HSE06 run on C2H4N2NiSe4 in P21/c finished: calculated smallest direct gap = 2.689 eV, hole mass (harmonic mean over directions) = 1.853 m_e
HSE06+D3 run on monoclinic GeCl₃F₃Si in C2/m, No. 12 finished: mean electron effective mass = 0.86 m_e
optB88-vdW run on Ti2IrPtCu2Al2 in P-4m2 finished: density of states within about 0.2 eV of the Fermi level = 0.638 states/eV per atom
vdW-DF-cx run on orthorhombic Cu₂HgSnSeTe₃ in Ama2, No. 40 (remark: doubtful: it includes the strain energy of another functional's geometry) finished: formation energy = -0.1 eV/atom
r2SCAN run on monoclinic NiAg₅In₄ in C2/m, No. 12, +1.2% biaxial strain parallel to (001) finished: volume = 21 Å³/atom
PBEsol run on orthorhombic HgCd₄S₃Se₂ in Imm2, No. 44, constrained to the HgZn₄S₃Se₂ lattice finished: hole mass (harmonic mean over directions) = 0.192 m_e
PET-OMat-S (machine-learned potential) run on orthorhombic Y₃Ni₄As₄ in Immm, No. 71 finished: lowest optical phonon at the zone centre (negative if imaginary) = 48.12 cm⁻¹
r2SCAN run on monoclinic La₃Cu₂Sn₄ in C2/m, No. 12, constrained to the La₃Au₂Sn₄ lattice finished: bulk modulus = 52 GPa
MACE-MPA-0 (machine-learned potential) run on tetragonal ScFe₂Ga₄ in I4/mmm, No. 139 finished: bulk modulus = 105 GPa
LDA run on tetragonal In₄BiTe₃ in I4/mmm, No. 139 (remark: doubtful: it includes the strain energy of another functional's geometry) finished: formation energy = -0.2 eV/atom
MS2 run on orthorhombic NiPt in Amm2, No. 38, under uniaxial strain of -0.5% in the [001] direction finished: density of states within about 0.2 eV of the Fermi level = 0.627 states/eV per atom, spin polarisation near the Fermi level = -43.24 %, largest spin moment on one atom = 1.110 μB; vs measured: unstrained Ni0.5Pt0.5 (alloy, Fm-3m): ordered moment 0.28 μB (for Ni, magnetic diffuse neutron scattering)
r2SCAN run on Ag2SiTe3 in Imm2, +0.75% uniaxial strain along [100] finished: longest distance from Te to its first shell of neighbours = 2.800 Å
TASK run on orthorhombic BaPdS₂ in Cmcm, No. 63, -1% biaxial strain parallel to (001) finished: mean electron effective mass = 0.69 m_e
PBEsol run on BeCdHgTe3 in Cm (remark: doubtful) finished: mean electronic relative permittivity = 10.55, long-wavelength refractive index (mean over directions) = 3.249
HSE06 run on In2Se in P-3m1 (remark: doubtful) finished: mean Fermi velocity = 9.231 10⁵ m/s
HSE06 run on cubic NaBaCoH₆ in F4̄3m, No. 216 finished: lattice constant a = 7.562 Å, density = 3.461 g/cm³, mean distance to the nearest neighbour = 1.803 Å
PBEsol run on hexagonal Y₃Co₂Sn₄ in P6̄, No. 174 finished: volume = 21 Å³/atom
PET-OMat-S (machine-learned potential) run on trigonal MgIn₂S₃ in P3̄m1, No. 164 (remark: without LO-TO splitting) finished: highest zone-center phonon frequency = 247 cm-1
r2SCAN run on cubic KAg₃HfTe₄ in P4̄3m, No. 215 finished: volume = 35 Å³/atom
r2SCAN+D3(BJ) run on gamma-InSe, under uniaxial strain of +2% in the [11̄00] direction finished: calculated smallest direct gap = 0.669 eV; vs measured: unstrained InSe (rhombohedral, R3m): smallest direct gap 1.35 eV
PBEsol run on trigonal InScPt₂Ga₂ in P3̄m1, No. 164, P = 2.5 GPa finished: density of states within about 0.2 eV of the Fermi level = 0.440 states/eV per atom
LDA+SOC run on Y2FeAu in P4/mmm, +1.5% biaxial strain in the (001) plane, other dimensions held (remark: doubtful) finished: net magnetic moment = 0.2 μB/atom
PBEsol+D3(BJ) run on triclinic C₁₇H₂₂B₁₀ in P1̄, No. 2, P = 0.5 GPa finished: mean electron effective mass = 4.94 m_e
MACE-MPA-0 (machine-learned potential) run on Sr3Cu2O5 in Immm finished: shear modulus (Hill average) = 57.18 GPa, Young's modulus (Hill average) = 144.6 GPa, Poisson's ratio (Hill average) = 0.265, longitudinal speed of sound in a polycrystal = 5.741 km/s, transverse speed of sound in a polycrystal = 3.248 km/s, elastic Debye temperature = 442.1 K
MACE-MPA-0 (machine-learned potential) run on Mg2AlSi2 in Immm (remark: without LO-TO splitting) finished: highest zone-center phonon frequency = 327 cm-1
rVV10 run on monoclinic C₆HF₅O in Cc, No. 9, under uniaxial strain of -1% in the [100] direction finished: calculated smallest direct gap = 2.674 eV
HSE06 run on 2H delafossite CuAlO₂, +1.5% biaxial strain parallel to (101̄0) (remark: doubtful) finished: hole mass (harmonic mean over directions) = 4.992 m_e; vs measured: unstrained CuAlO2 (delafossite 3R, R-3m): hole mass 0.9 m_e (single crystal, in the basal plane, 300 K, ARPES)
PBEsol run on orthorhombic BeZnSnGeP₄ in Aem2, No. 39 (remark: doubtful: it relaxed to a cell whose proportions differ from the given one's by over 8%) finished: formation energy = -0.2 eV/atom
r2SCAN+rVV10 run on monoclinic Ti₂ZrMoTe₈ in P2/m, No. 10 (remark: doubtful) finished: volume = 28 Å³/atom
LDA run on Sr2ZrO2Se2 in I4/mmm (remark: without LO-TO splitting) finished: highest zone-center phonon frequency = 455 cm-1
optB88-vdW run on orthorhombic PbSiCSn in Pmm2, No. 25 (remark: doubtful: it includes the strain energy of another functional's geometry) finished: formation energy = 0.7 eV/atom
r2SCAN run on trigonal Cd₇HgSe₇Te in P3m1, No. 156 finished: volume = 30 Å³/atom